We ran PBEsol, at 300 K with vibrations on YZn2Ga6P8 [R-3m] and found that its volume at 300 K with vibrations by PBEsol is 20.05 Å³ per atom.
We ran r2SCAN+rVV10 on KTeS [I-42d] (temperature: 300) and found that its lattice thermal conductivity in its best direction at 300 K by the Boltzmann equation in r2SCAN is 0.46 W/(m K), its mean lattice thermal conductivity with one isotope of each element at 300 K by the Boltzmann equation in r2SCAN is 0.44 W/(m K), its share of the heat-carrying phonons' scattering that is by four-phonon collisions at 300 K by the Boltzmann equation in r2SCAN is 16 % and its free path beyond which half of the heat is carried at 300 K by the Boltzmann equation in r2SCAN is 12.1 nm.
We ran r2SCAN on Li5BCH2 [P-6m2] and found that its volume is 10.0 Å³ per atom.
We ran HSE06 on K2NiF4-type Ca2GeO4 [I4/mmm] and found that its volume is 11.6 Å³ per atom. Experimentally, Ca2GeO4 (Pnma) has a volume of 14.46 Å³/atom (295 K, diffraction).
When ThO2 [Pnma] is calculated with r2SCAN (remark: without LO-TO splitting), the highest zone-center phonon frequency is 602 cm⁻¹. As measured, ThO2 (Fm-3m) has a highest zone-centre phonon of 465.7 cm⁻¹ (Raman).
When Pt2B [Pnnm] is calculated with r2SCAN, the density is 16.95 g/cm³, the cohesive energy is 6.14 eV/atom and the states at Fermi level is 0.205 per eV per atom.
When Na3Cu3P2 [Cmcm] is calculated with r2SCAN+rVV10, the net magnetic moment is 0.00 μB per atom.
We ran r2SCAN on LaNiAsH [P3m1] and found that its net magnetic moment is 0.00 μB per atom.
When Hf3W2Ga3H [P6_3/mcm] is calculated with a learned potential, at 300 K with vibrations, on a structure that the potential relaxed and DFT didn't, the volume at 300 K with vibrations by a learned potential is 15.68 Å³ per atom.
We ran r2SCAN on CuZnSeBr [P3m1] and found that its density is 5.24 g/cm³, its energy above competing phases is 85 meV/atom and its cohesive energy is 2.89 eV/atom.
When chalcopyrite MgSiAs2 is calculated with r2SCAN+rVV10, the lowest optical vibration at Γ is 83 cm⁻¹ and the highest vibration at Γ, with the longitudinal shift is 418 cm⁻¹.
We ran BSE on r2SCAN on (NO2)PF6 [C2/m] and found that its linear dichroism of the N K edge is 22.997 Mb and its depth of the N K edge's first peak under the conduction band by the Bethe-Salpeter equation is 9.6 eV.